Simulation summary

With DFT (PBEsol), we obtain for WZrTi2N2 (space group Amm2) a lowest optical phonon frequency at Γ (imaginary shown as negative) of -53.81 cm⁻¹. With PET-OMAD-S (machine-learned potential), we obtain for Al2GaP2As (space group I-4m2) a G_VRH of 40.56 GPa, an E_Hill of 103.3 GPa, a c11 of 140.1 GPa, a c12 of 31.27 GPa, a c13 of 57.66 GPa and a c33 of 112.4 GPa. Calculations on β-Li₃N with DFT (PBEsol) (remark: without LO-TO splitting) yield a highest Γ-point phonon frequency of 616 cm⁻¹. Calculations on CdInAlO4 (space group R3m) with DFT (PBEsol) yield a V/N of 12.2 A^3/atom. With DFT (PBEsol), we obtain for rock-salt CsF (space group Fm3̄m) a V/N of 26.4 A^3/atom. In the lab, CsF (Fm-3m) shows a volume of 27.11 Å³/atom (diffraction). Calculations on cubic ordered Na₁.₇₅Li₀.₂₅S (space group P4̄3m) with DFT (PBEsol) (remark: doubtful) yield a hole effective mass (harmonic mean over directions) of 0.943 mₑ. With DFT (PBEsol), we obtain for MoIrCo2 (space group P4/mmm) a lowest optical phonon frequency at Γ (imaginary shown as negative) of 117.9 cm⁻¹. Calculations on HfMoVC2 (space group R3m) with SevenNet-0 (machine-learned potential) yield a formation energy per atom of -0.48 eV/atom. Calculations on trigonal ZnCdSSe (space group P3m1) with PET-OMAD-S (machine-learned potential) yield a c44 of 17.50 GPa, an isotropic Poisson ratio (VRH) of 0.347, a longitudinal sound velocity vl (polycrystalline) of 4.163 km/s, an isotropic aggregate VS of 2.015 km/s and an elastic Debye temperature θD of 235.2 K. With DFT (PBEsol), we obtain for tetragonal ordered AlP₀.₅Sb₀.₅ (space group P4̄m2) (remark: doubtful) a me* of 0.20 mₑ. Calculations on tetragonal Zn₂Ag (space group I4/mcm) with PW91 (remark: doubtful: it includes the strain energy of another functional's geometry) yield a formation energy per atom of 0.12 eV/atom. With PBE+D3(BJ), we obtain for trigonal GaSrSiH (space group P3m1) ((0001) in-plane biaxial strain of -1%) a hole effective mass (harmonic mean over directions) of 0.560 mₑ. With Stillinger-Weber (force field), we obtain for zinc-blende ZnS (space group F-43m) (at 6 GPa) a V/N of 18.8 A^3/atom. When ZnS (F-43m) at ambient pressure is measured, the volume is 19.84 Å³/atom (diffraction). With DFT (PBEsol), we obtain for tetragonal W₂PbSrO₈ (space group I4̄) a static relative permittivity of 15.4. With DFT (PBEsol), we obtain for orthorhombic Rb₆Te₂Se (space group Immm) (remark: doubtful) a hole effective mass (harmonic mean over directions) of 2.263 mₑ. Calculations on InAuPdCu (space group P3m1) with DFT (PBEsol) yield a near-Fermi-level density of states (DOS, window half-width ≈ 0.2 eV) of 0.328 states/eV per atom, an average vF of 8.144 10⁵ m/s, an unscreened plasma energy averaged over polarisation directions of 6.341 eV, an in-plane Drude plasma frequency of 6.529 eV, a c-axis Drude plasma frequency of 5.946 eV and a ρ0λ averaged over transport directions of 11.26 10⁻¹⁶ Ω m². With DFT (PBEsol), we obtain for trigonal WTaC (space group P3m1) (remark: without LO-TO splitting) a highest Γ-point phonon frequency of 682 cm⁻¹. With DFT (LDA), we obtain for BN (space group Fmm2) (-3% biaxial strain in the (010) plane) a V/N of 8.2 A^3/atom. Experiment gives unstrained BN (F-43m) a volume of 5.91 Å³/atom (diffraction). Calculations on Hg4TeS3 (space group P-43m) with Stillinger-Weber (force field) yield a G_VRH of 20.74 GPa, an E_Hill of 55.84 GPa, a highest zone-center phonon frequency of the computed cell of 338.8 cm⁻¹, a HgTe–HgS mixing energy (F4̄3m endmembers as reference) of 19.85 meV/atom, an isotropic Poisson ratio (VRH) of 0.346 and a longitudinal sound velocity vl (polycrystalline) of 3.346 km/s. Calculations on orthorhombic B₂PN (space group Pmc2₁) with BLYP (remark: doubtful: it includes the strain energy of another functional's geometry) yield a BN–BP mixing energy (P63mc endmembers as reference) of 448.3 meV/atom. Calculations on hexagonal NiMoRu₂ (space group P6̄m2) with DFT (PBEsol) yield a D_calc of 11.18 g/cm^3, an average nearest-neighbour interatomic distance of 2.580 Å, a length of lattice vector a of 2.703 Å, a c-axis lattice parameter of 8.374 Å and an average nearest-neighbor distance at the 12-coordinate Mo site of 2.689 Å. Calculations on cubic Ga₂RhLi (space group Fm3̄m) with DFT (LDA) yield a bulk modulus of 134 GPa. With HSE06@PBE, we obtain for trigonal ordered In₀.₅Ga₀.₅N (space group P3m1) ((0001) in-plane biaxial strain of +2.4%) a theoretical minimum vertical band gap of 1.289 eV. In experiments on In0.5Ga0.5N (alloy, wurtzite, P63mc), the band gap is 1.75 eV (film, 295 K, optical absorption). Calculations on antiperovskite Ca₃NSb with PBE+D4 yield a hole effective mass (harmonic mean over directions) of 0.143 mₑ. With DFT (PBEsol), we obtain for tetragonal MoWGeSi₃ (space group P4mm) a formation energy per atom of -0.42 eV/atom. With DFT (PBEsol), we obtain for hexagonal Nb₂TaN₃ (space group P6̄2m) a formation energy per atom of -1.34 eV/atom. With DFT (PBEsol), we obtain for CSi7 (space group P-4m2) a D_calc of 2.509 g/cm^3, an average nearest-neighbour interatomic distance of 2.211 Å, a length of lattice vector a of 3.642 Å, a c-axis lattice parameter of 10.41 Å and an average nearest-neighbor distance at the 4-coordinate C site of 2.062 Å. Calculations on cubic ordered SrTe₀.₂₅S₀.₇₅ (space group Pm3̄m) with DFT (PBEsol) yield a V/N of 29.3 A^3/atom. With DFT (LDA), we obtain for cubic SrMg (space group Pm3̄m) a near-Fermi-level density of states (DOS, window half-width ≈ 0.2 eV) of 0.830 states/eV per atom and an average vF of 4.632 10⁵ m/s. Calculations on orthorhombic PtGe with DFT (PBEsol) yield an elastic Debye temperature θD of 281.5 K. In experiments on it, the Debye temperature is 274 K (orthorhombic MnP-type, ceramic, calorimetric, low-temperature specific heat fit below 6 K). Calculations on trigonal Ti₂HfCN₂ (space group P3̄m1) with PET-OMat-S (machine-learned potential) yield a V/N of 10.6 A^3/atom. Calculations on Ba3SrCl8 (space group Pm-3m) with DFT (PBEsol) yield a longitudinal sound velocity vl (polycrystalline) of 3.843 km/s, an isotropic aggregate VS of 1.942 km/s and an elastic Debye temperature θD of 207.5 K.